| crystal | symmetry | system | functional | remark | magnetic moment [Bohr magnetons per atom] | experimental value |
|---|---|---|---|---|---|---|
| MnRuLaSi2 | I-4m2 | - | HSE12s | - | 0.57 | - |
| Fe6GaGe | P-6m2 | -2% biaxial strain in the (0001) plane | DFT (PBEsol) | - | 1.52 | - |
| Au4Ag3InCo2 | Amm2 | - | HISS | not the ground state | 0.49 | - |
| Fe2AlB2 | Cmmm | +0.8% biaxial strain in the (001) plane | r2SCAN meta-GGA | - | 0.58 | unstrained Fe2AlB2 (orthorhombic Fe2AlB2 type, Cmmm): saturation moment per atom 0.5 μB (powder, SQUID magnetometry) |
| Ir2FeGe | Fm-3m | - | r2SCAN meta-GGA | - | 1.15 | - |
| Ni2CoWGe2 | P4mm | - | r2SCAN meta-GGA | - | 0.46 | - |
| B2 FeCo | - | - | r2SCAN meta-GGA | - | 2.41 | saturation moment per atom 2.5 μB (0 K) |
| cubic double perovskite NbCrSr2O6 | - | ↑↓↑↓ spin stacking of (111) planes | r2SCAN meta-GGA | - | 0.00 | - |